Computed values

Calculations on Ca2AlVO5 (space group Ima2) with DFT-r2SCAN yield an average volume per atom of 11.9 Å3/atom.

Calculations on Mn4Sb3Te (space group P-6m2) with DFT-r2SCAN yield an average volume per atom of 22.6 Å3/atom.

Calculations on CNSOF₅ (space group Pnma) with r2SCAN+rVV10 yield an average volume per atom of 12.8 Å3/atom.

With r2SCAN+rVV10, we obtain for In16Ge15RuTe48 (space group P31m) an average volume per atom of 31.8 Å3/atom.

With HSEsol, we obtain for Tl₂₄Zn₇SnCl₄₀ (space group I-4m2) an average volume per atom of 27.7 Å3/atom.

With DFT-r2SCAN, we obtain for Na2O2 (space group P-62m) an average volume per atom of 12.1 Å3/atom. Measurements on it find a volume of 12.48 Å³/atom (diffraction).

Calculations on strontium tetraborate (space group Pmn2₁) with DFT-HSE06 yield an average volume per atom of 8.4 Å3/atom. In the lab, SrB4O7 (Pmn21) shows a volume of 8.42 Å³/atom (diffraction).

With r2SCAN+rVV10, we obtain for PaHfTc2 (space group Fm-3m) an average volume per atom of 18.5 Å3/atom.

With r2SCAN+rVV10, we obtain for Cu₂MoBr₆ (space group R-3) an average volume per atom of 25.4 Å3/atom.

Calculations on MgRuSb (space group P4/nmm) with r2SCAN+rVV10 yield an average volume per atom of 19.4 Å3/atom.

Calculations on HgIn₄Se₃ (space group P1) (NM calculation) with r2SCAN+rVV10 yield an average volume per atom of 28.3 Å3/atom.

Calculations on SmPtSi (space group I4₁md) with DFT-r2SCAN yield an average volume per atom of 20.8 Å3/atom.

With DFT-r2SCAN, we obtain for CaCo₂Ge₂ (space group I4/mmm) an average volume per atom of 16.0 Å3/atom.

Calculations on Zr₄InC₂Sb (space group P-6m2) with DFT-r2SCAN yield an average volume per atom of 18.2 Å3/atom.

Calculations on HoGa₃ (space group P6₃/mmc) with DFT-r2SCAN yield an average volume per atom of 18.7 Å3/atom. Experimentally, HoGa3 (Pm-3m) has a volume of 18.99 Å³/atom (diffraction).

With r2SCAN+rVV10, we obtain for CuAlSiSe₄ (space group I-4) an average volume per atom of 22.8 Å3/atom.